First-principles data

1. monoclinic ordered SnGe0.5Si1.5N4 (C2), +1.6% equibiaxial strain in (001): PBE lattice constant a 9.877 Å, lattice constant b 7.035 Å, lattice constant c 6.847 Å, density 4.993 g/cm³, mean distance to the nearest neighbour 1.813 Å, shortest distance from N to its first shell of neighbours 1.745 Å
2. monoclinic LuFe2O4 (C2/m), -1% equibiaxial strain in (001): PBE lattice constant a 5.808 Å, lattice constant b 3.399 Å, lattice constant c 8.835 Å, density 6.875 g/cm³, mean distance to the nearest neighbour 1.993 Å, shortest distance from Fe to its first shell of neighbours 1.936 Å [measured: LuFe2O4 (C2/m): a = 5.956, b = 3.437, c = 8.643 Å (synchrotron X-ray and neutron powder diffraction, on the paper's own axes)]